First-principles data

Formula, Space group, Method, Volume [Å³ per atom], measured
MgGa3, I4/mmm, r2SCAN, 18, -
orthorhombic TiAlKO4, "Pnn2, no. 34", PBEsol, 16, -
monoclinic VO5As, "C2/c, no. 15", r2SCAN+rVV10, 13, "VO5As (P21/c): volume 11.92 Å³/atom (298 K, diffraction)"
Bi2InPSe3, P3m1, rev-vdW-DF2, 29, -
Sr4MgRe2O12, R-3m, r2SCAN, 12, -
hexagonal GaBaSi, "P-6m2, no. 187", r2SCAN+rVV10, 26, -
Li6NiSi2, R-3m, r2SCAN, 16, -
orthorhombic W2BeO7, "Pnn2, no. 34", r2SCAN, 13, -
tetragonal GaNi2Si3, "P-4m2, no. 115", r2SCAN, 13, -
NaReO4, I-42m, r2SCAN, 15, -
trigonal NaKSbF7, "P3, no. 143", r2SCAN+rVV10, 18, -
tetragonal SnCd4CsAs2, "P4/mmm, no. 123", r2SCAN, 29, -
Mg3Zn, P63/mmc, r2SCAN, 20, -
tetragonal Pt2PaB2C, "I4/mmm, no. 139", r2SCAN, 13, -
BaRhSb2, Cmcm, r2SCAN+rVV10, 27, -
CsFe2As2, I4/mmm, PBEsol, 21, -
cubic TlF, "Fm-3m, no. 225", rev-vdW-DF2, 22, TlF (Pma2): volume 20.52 Å³/atom (diffraction)
MnSbS2Br, C2/m, r2SCAN+rVV10, 23, volume 23.38 Å³/atom (diffraction)
rhombohedral ordered Ba0.5Sr0.5O, "R-3m, no. 166", r2SCAN+rVV10, 19, -
tetragonal Au2MgO4, "I4_1/a, no. 88", r2SCAN, 12, -
monoclinic HgZnC2N2I, "Cm, no. 8", r2SCAN+rVV10, 28, -
orthorhombic Pb2O4C, "P2_12_12_1, no. 19", r2SCAN, 16, volume 15.43 Å³/atom (diffraction)
hexagonal AuNaSi, "P-6m2, no. 187", r2SCAN, 19, -
trigonal Ga4ZnMgN4, "P-3m1, no. 164", HSE06, 12, -
hexagonal InNiZr, "P-62m, no. 189", r2SCAN+rVV10, 17, -
rhombohedral HgPtCs2, "R3m, no. 160", r2SCAN, 47, -
monoclinic TaKN2, "Cm, no. 8", r2SCAN, 14, -
cubic RhNiCa2H6, "Fm-3m, no. 225", r2SCAN, 9, -
trigonal TaLi4B4, "P-3m1, no. 164", r2SCAN, 13, -
orthorhombic TaO3H, "Ima2, no. 46", r2SCAN+D4, 12, -
spinel Al2ZnSe4, -, r2SCAN, 21, Al2ZnSe4 (I-4): volume 23.58 Å³/atom (diffraction)
orthorhombic PtNb2, "Cmmm, no. 65", r2SCAN, 17, -